Computed values

compound & symmetry & case & method & remark & result & expt. \\
\hline
tetragonal AlScZr & #107 & - & HSE & - & volume 21.0 Å3/atom & - \\
orthorhombic AuKS & #63 & - & r²SCAN & - & lowest optical-branch frequency at the BZ center (negative for an imaginary mode) 42.46 cm^-1; average lattice thermal conductivity at 300 K 1.092 W m⁻¹ K⁻¹; direction-averaged lattice contribution to the thermal conductivity at 300 K with every element isotopically pure 1.096 W m⁻¹ K⁻¹ & - \\
CdPdAu6 & I4/mmm & - & rVV10 & doubtful & near-Fermi-level density of states (DOS, window half-width ≈ 0.2 eV) 0.331 states/eV per atom & - \\
Ti2MoAl5 & Pmm2 & - & HSE & without LO-TO splitting & highest phonon wavenumber at q = 0 (without LO–TO splitting) 371 cm^-1 & - \\
rhombohedral ordered Sc$_{0.5}$In$_{0.5}$N & #166 & (0001) in-plane biaxial strain of +2.4%, no out-of-plane cell relaxation & GGA-PBEsol & - & elastic strain energy 19.81 meV/atom; average in-plane normal stress (+ tensile, − compressive) 10.67 GPa & - \\
orthorhombic Ge$_2$MoSiTi$_3$W$_2$ & #38 & - & TPSS & - & formation energy -0.47 eV per atom & - \\
monoclinic Al$_2$N$_4$ScY & #10 & +1.2% equibiaxial strain in (001) & mBEEF & - & elastic strain energy 4.606 meV/atom; average in-plane normal stress (+ tensile, − compressive) 6.030 GPa & - \\
monoclinic ordered GeS$_{0.5}$Te$_{0.5}$ & #8 & - & DD-r2SCANH & - & calculated bandgap 0.71 eV & - \\
tetragonal GePdPt & #129 & - & r²SCAN & - & formation energy -0.47 eV per atom & - \\
tetragonal O$_4$VY & #141 & - & DD-RSH-CAM & - & calculated bandgap 5.96 eV & band gap 3.8 eV (zircon, single crystal, optical absorption and reflectance) \\
Bi2S2Te & C2/m & - & rev-vdW-DF2 & - & incompressibility 38 GPa & - \\
Sn3Ge2C & I-4m2 & +2% uniaxial strain along [001] & PET-OMAD-S (machine-learned potential) & - & volume 23.9 Å3/atom & - \\
La2AuZn & Pm & - & GGA-PBEsol & without LO-TO splitting & highest phonon wavenumber at q = 0 (without LO–TO splitting) 153 cm^-1 & - \\
tetragonal Fe$_3$GeZr$_8$ & #89 & - & r²SCAN & - & magnetic moment per atom 0.28 μB/atom & - \\
trigonal GePbSi$_4$ & #156 & - & PET-OMAD-S (machine-learned potential) & - & incompressibility 66 GPa & - \\
MgZn5S4Se2 & P3m1 & - & MACE-MPA-0+D3(BJ) (machine-learned potential) & - & volume 21.1 Å3/atom & - \\
tetragonal GaMnSi & #139 & -1% equibiaxial strain in (001) & SevenNet-0 (machine-learned potential) & doubtful: it relaxed to a cell whose proportions differ from the given one's by over 8% & elastic strain energy 1.406 meV/atom; average in-plane normal stress (+ tensile, − compressive) -1.690 GPa & - \\
beta-Ga$_2$O$_3$ & - & (010) in-plane biaxial strain of +3%, no out-of-plane cell relaxation & PET-OMAD-S (machine-learned potential) & - & elastic strain energy 21.91 meV/atom; average in-plane normal stress (+ tensile, − compressive) 10.35 GPa & - \\
Ge3CO8 & C2 & - & SevenNet-0 (machine-learned potential) & - & incompressibility 41 GPa & - \\
MgS2 & Pa-3 & - & r2SCAN0 & - & calculated minimum direct energy gap 4.748 eV & - \\
TaZnGaMg & I-4m2 & - & r²SCAN & - & lowest optical-branch frequency at the BZ center (negative for an imaginary mode) 113.8 cm^-1 & - \\
monoclinic Ag$_2$Au$_2$CsP$_2$Rb & #5 & - & PET-OMat-S (machine-learned potential) & - & incompressibility 28 GPa & - \\
tetragonal NbPtRu$_2$ & #123 & - & rev-vdW-DF2 & doubtful: it includes the strain energy of another functional's geometry & formation energy -0.40 eV per atom & - \\
alpha-cristobalite SiO2 & P43212 & - & GGA-PBEsol & - & volume 14.9 Å3/atom & volume 14.27 Å³/atom (diffraction) \\